First-principles data

Experimentally, SiO2 (P3221) at ambient pressure has a volume of 12.55 Å³/atom (diffraction). non-SCC DFTB (tight binding) gives β-cristobalite SiO2 (I-42d, No. 122) (at a pressure of 2.5 GPa) a cell volume per atom of 13 Å³ per atom.